Simulation summary

Compound; Space group; Case; measured; Functional; Remark; Result
bismuth iron aluminum oxide (Bi2FeAlO6); R3; -1.2% strain applied along the [1-100] axis; -; GGA-PBE; not the ground state; "largest single-site spin moment (m_max) 3.930 Bohr magnetons; strain energy per atom 0.716 meV atom⁻¹; uniaxial stress σ (positive in tension) -1.586 GPa"
ordered In0.8Al0.2P; Imm2; under biaxial strain of -2.4% in the (100) plane; In0.8Al0.2P (P63mc): band gap 1.8 eV (nanostructure, 300 K, broad cathodoluminescence peak assigned to the shell); HSE06@PBE; -; computed energy band gap 1.64 eV
iron lead tantalum oxide (FePb2TaO6); Fm-3m; in the unit cell of ScPb2TaO6; -; GGA-PBE; doubtful; average electron effective mass 0.96 m0
C2CoNiO6; R-3; -; -; GGA-PBEsol; -; total magnetic moment per atom 0.10 Bohr magnetons per atom
ordered Al0.75Ga0.25P; P-43m; +0.75% strain applied along the [001] axis; -; PBE+D4; -; computed minimum direct band gap 1.597 eV
niobium molybdenum nitride (NbMoN2); P-3m1; under uniaxial strain of -4.5% in the [0001] direction, other dimensions fixed; -; r2SCAN meta-GGA; -; "mean density of states in a window of roughly ±0.2 eV centred on E_F 0.367 states/eV per atom; ⟨v_F⟩ 6.300 10⁵ m/s; uniaxial stress σ (positive in tension) -40.59 GPa"
platinum nickel silicide (PtNi5Si3); Amm2; under biaxial strain of -2.4% in the (001) plane; -; GGA-PBEsol; doubtful; "a 2.993 Å; unit-cell parameter b 10.48 Å; lattice parameter c 6.529 Å; d_max from Pt to its first coordination shell 2.420 Å"
strontium tin zirconium oxide (Sr3SnZr2O9); Cmmm; at 12 GPa; -; revTPSS; -; V/N 13.2 Å3/atom